First-principles data

C49 TiSi2 [Cmcm] / DFT-r2SCAN / K0 135 GPa; vs lab value: TiSi2 (Fddd): bulk modulus 148.9 GPa (single crystal, Hill average of Nakamura's measured elastic constants)
AlHf3N5 [P-31m] / DFT-r2SCAN / net spin moment 0.00 Bohr magnetons per atom
ScTiSi [P-62m] / DFT-r2SCAN / K0 110 GPa
Ca2ThMoO12AsP [I41md] / DFT-r2SCAN / average volume per atom 13.8 Å3/atom
Sr2BaO3 [P-3m1] / DFT-r2SCAN / average volume per atom 18.5 Å3/atom
Cu5Sb2 [R-3m] / DFT-r2SCAN / modulus of rigidity 7 GPa / Young's modulus 21 GPa
YMn26Co27 [Pm-3m] / DFT-r2SCAN / net spin moment 1.99 Bohr magnetons per atom
SnZnNa2O4 [Pc] / DFT-HSE06 / theoretical Eg^dir 3.47 eV
TiSc7As8 [Fm-3m] / DFT-r2SCAN / E_f -1.51 eV atom⁻¹
Mg5Ca3F16 [C2/c] / DFT-HSE06 / theoretical Eg^dir 8.83 eV
GeSiS4 [I-4] / DFT-HSE06 / theoretical bandgap energy 3.58 eV
Hf4GaSn2N2 [P-6m2] / DFT-r2SCAN / average volume per atom 17.2 Å3/atom
Ag3BiCu3O8 [C2/m] / DFT-r2SCAN / modulus of rigidity 28 GPa / Young's modulus 77 GPa
HfLaF7 [P21/c] / DFT-r2SCAN / K0 38 GPa
V3Ge5As [C2], (20-1) face / DFT-r2SCAN / surface energy γ 0.92 J m-2
Bi3YO6 [P2/c] / r2SCAN+U / E_f -2.01 eV atom⁻¹
Ti3NaC2O2 [R-3m] / DFT-r2SCAN / net spin moment 0.00 Bohr magnetons per atom
CdMg4Te5 [I-4], (210) face, against: water / HSE06, as a correction to r2SCAN+rVV10 / ionisation energy calculated with HSE06 6.27 eV / HSE06 electron affinity 3.32 eV
Os4LaB4 [P42/n] / DFT-r2SCAN / E_f -0.44 eV atom⁻¹
YCsO2 [P63/mmc] / DFT-r2SCAN / average volume per atom 18.5 Å3/atom
AgLa2PO2 [P63/mmc] / DFT-r2SCAN / average volume per atom 19.1 Å3/atom
Sn8AlPt12Sb3Te12 [P1] / r2SCAN+rVV10 / E_f -0.55 eV atom⁻¹
Mg2HfTiO6 [R3] / r2SCAN+U / modulus of rigidity 97 GPa / Young's modulus 247 GPa
KSi25P5 [Imm2] / DFT-HSE06 / theoretical bandgap energy 0.62 eV